Computed values

rock-salt GeS (space group Fm-3m) was studied in r²SCANh, where its net magnetic moment equals 0.00 μB/atom.
Mn4GeSi3 (space group Pm) was studied in r2SCAN, where its net magnetic moment equals 0.00 μB/atom.
Ag₂Cr₃Hf₄Si₃O₂₄ (space group No. 30) was studied in r2SCAN, where its formation energy equals -2.60 eV/atom.
Within r²SCAN+U, the (010) surface of PtTiO₄ (space group No. 65) is found to have a surface energy of 1.28 J/m2.
Within Boltzmann equation in PET-MAD, on a structure that the potential relaxed and DFT didn't, Lu₂ZrS₅ (space group No. 12) (temperature: 300) is found to have a share of the lattice thermal conductivity that is tunnelling between modes at 300 K by the Boltzmann equation in a learned potential of 2.00 %, a share of the heat-carrying phonons' scattering that is by four-phonon collisions at 300 K by the Boltzmann equation in a learned potential of 6.0 %, a free path beyond which half of the heat is carried at 300 K by the Boltzmann equation in a learned potential of 69.6 nm, a lattice thermal conductivity along a at 300 K by the Boltzmann equation in a learned potential of 2.74 W/(m K), a lattice thermal conductivity along b at 300 K by the Boltzmann equation in a learned potential of 7.96 W/(m K) and a lattice thermal conductivity along c at 300 K by the Boltzmann equation in a learned potential of 5.32 W/(m K).
MgSnN₂ (space group No. 65) (start: r²SCAN) was studied in GW (G₀W₀@r²SCAN), where its calculated band gap equals 2.27 eV. Measurements on MgSnN2 (alloy, Fm-3m) find a band gap of 2.3 eV.
Within PBEsol, Pb₂Se₇O₁₆ (space group No. 1) is found to have a net magnetic moment of 0.00 μB/atom.
TlYTe₄ (space group No. 140) was studied in r²SCAN+rVV10, where its density equals 6.72 g/cm³, its energy above competing phases equals 13 meV/atom and its cohesive energy equals 3.60 eV/atom.